First-principles data

crystal; symmetry; case; functional; remark; result; experiment
Fe-Be compound FeBe₂; Fd-3m; (111) surface; RPBE; -; RPBE adsorption energy of N -0.68 eV; -
Ca-Ru-Al compound CaRuAl; Imma; -; r²SCAN; -; "crystal density 4.97 g/cm3; energy relative to competing phases 169 meV atom⁻¹; crystal binding energy relative to isolated atoms 4.30 eV atom⁻¹; DOS at EF 0.52 per eV per atom"; -
CsBa2TcO6; P21/c; -; r²SCAN; -; volume per atom 17.3 A^3/atom; -
CuS₄Se₄Zr₄; F-43m; -; r²SCAN; -; "modulus of elasticity in shear 33 GPa; E-modulus 84 GPa"; -
GaAlO₃ (gallium aluminum oxide); Pnma; -; r²SCAN+rVV10; -; ΔEf -2.73 eV atom⁻¹; -
InSn₄Sb (indium tin antimonide); P3m1; -; PBEsol; -; net magnetization 0.00 μB/atom; -
Sn₁₂V₅S₂₂ (tin vanadium sulfide); P-1; -; r²SCAN+rVV10; the magnetic order is undecided; net magnetization 0.15 μB/atom; -
La-Lu-Mo-Sn compound La₃Lu₃MoSn₂; P-62m; -; r²SCAN; -; ΔEf -0.46 eV atom⁻¹; -
GeNa₂O₆Te; R3; -; r²SCAN; -; "donor level depth EC − ED (hydrogenic model) 159.76 meV; aB* of a hydrogen-like donor 6.3 Å; effective static dielectric constant seen by a point charge 7.5"; -
Ru₃IrB₄ (ruthenium iridium boride); P-6m2; slab: large; r²SCAN; −1.02 eV on another face; E_ads of H₂O (r2SCAN) -0.80 eV; -
Ca-Pt-Sn compound CaPt₂Sn₃; Pn-3m; -; PBEsol; -; bulk modulus B 96 GPa; -
Ca-Sn compound CaSn₃; R-3m; -; r²SCAN; -; net magnetization 0.00 μB/atom; -
YAlTe₃ (yttrium aluminum telluride); Cmc2₁; -; the study of doping limits (r²SCAN+rVV10, against HSE06's band edges); -; "Fermi-level limit for hole doping, measured upward from the top of the valence band -0.05 eV; CBM energy minus n-type Fermi-level pinning energy -0.17 eV; lesser of the p-type doping limit above EV and the n-type doping limit below EC -0.17 eV"; -
MnFe4Ga; P-1; -; r²SCAN; -; net magnetization 2.31 μB/atom; -
(111) CrB-type nickel monoboride surface; -; -; r²SCAN; on (111), next to B and Ni; final-state energy for H₂S dissociation onto adjacent sites (r2SCAN) -1.51 eV; -
CuAg5In2; P4/mmm; -; r²SCAN; -; ΔEf 0.00 eV atom⁻¹; -
LiPtRhO₄ (lithium platinum rhodium oxide); P2/m; -; a fit to the RPA's screening (on r²SCAN's bands); -; screening parameter 1.38 Å⁻¹; -
monoclinic zinc tungstate; -; -; r²SCAN; -; net magnetization 0.00 μB/atom; -
Zr5Te4; I4/m; -; r²SCAN; -; volume per atom 25.4 A^3/atom; volume = 24.74 Å³/atom (293 K, diffraction)
Zn₂₆SnTe₂₇ (zinc tin telluride); Cm; NM calculation; r²SCAN+rVV10; -; volume per atom 28.6 A^3/atom; -
Tc₅Si₃ (technetium silicide); I4/mcm; -; r²SCAN; -; theoretical band gap 0.00 eV; -
Ba₂Cu₂FMgO₅ScSeSr₂Te; P4/nmm; -; HSE06+D3; -; theoretical band gap 2.47 eV; -
InHf₃S₆ (indium hafnium sulfide); C2/m; -; r²SCAN+rVV10; -; "modulus of elasticity in shear 25 GPa; E-modulus 59 GPa"; -
Mn-Ir-Ga compound MnIrGa; P6₃/mmc; -; r²SCAN; -; ΔEf -0.44 eV atom⁻¹; -
layered lithium niobite; -; neutral Nb vacancy (V(Nb)); r²SCAN; -; net magnetic moment of the vacancy supercell relative to the pristine supercell 1 Bohr magnetons; -
galena (PbS); Fm-3m; -; r²SCAN+rVV10; -; volume per atom 26.3 A^3/atom; volume = 26.15 Å³/atom (diffraction)
Ba₄Cu₃O₈; Cmcm; -; r²SCAN; -; bulk modulus B 84 GPa; -
TaNi2Te2; Pnma; -; r²SCAN+rVV10; -; "crystal density 9.30 g/cm3; energy relative to competing phases 3 meV atom⁻¹; crystal binding energy relative to isolated atoms 5.02 eV atom⁻¹; DOS at EF 0.46 per eV per atom"; -
M-type GdTaO4; C2/c; -; r²SCAN; -; "largest atom-resolved magnetic moment 6.88 Bohr magnetons; magnetization 0.00 T; ferromagnetic stabilization energy relative to the lowest competing magnetic order -1 meV per magnetic atom"; saturation moment per atom = 1.147 μB (powder, saturating magnetisation at 2 K and 9 T)
ZrGa2; I41/amd; (114) surface; r²SCAN; -; work function φ 4.21 eV; -
MgO₄SiZn; P4₁22; Au interstitial (Auᵢ); a hydrogen-like model (on r²SCAN's band mass); a hydrogen-like estimate; EC − ED 0.07 eV; -
Hf8CN4; R-3m; -; r²SCAN; -; theoretical band gap 0.00 eV; -